Calculated properties

According to PBEsol+U, SmRu2Si2 in I4/mmm has a mean density of states in a window of roughly ±0.2 eV centred on EF of 0.824 states/eV per atom, a spin polarisation near the Fermi level of 37.34 % and a highest spin moment of any atom of 5.145 μ_B.
According to r²SCAN, BaPd₂SnSb(010) in P2₁/m (7.0 Å film) has a mean density of states in a window of roughly ±0.2 eV centred on EF of 0.590 states/eV per atom.
At the r²SCAN level, Y₅NiAu₄(110) in P4/mmm (7.5 Å film) shows a mean density of states in a window of roughly ±0.2 eV centred on EF of 0.815 states/eV per atom.
At the WC level, a slab model of the (001) surface of Ag₂Cu₃Al (about 13 Å thick (on the ordered crystal's own axes), with Pt for the outermost Ag) shows a mean density of states in a window of roughly ±0.2 eV centred on EF of 0.373 states/eV per atom.
At the PBEsol level, Mg₂LaAu₄Zn(112̄0) in R3̄m (6.8 Å film) shows a surface energy σ of 1.00 J/m^2.
At the HSE06 level, TaVSi in P6̄2m shows a net magnetic moment μ of 0.44 μB per atom.
According to HSE06, the (001) surface of Ba2In2O5 in C2/m (5.9 Å film) has a computed band gap of 2.59 eV. Experimentally, Ba2In2O5 (Ima2) has an optical gap of 2.94 eV (at an unstated temperature, by diffuse reflectance spectroscopy, on a polycrystal).
At the r2SCAN+D3(BJ) level, a sheet of NbNi2Te2Se in P21/m (1 layer) shows an energy of cleavage of 0.46 J/m^2.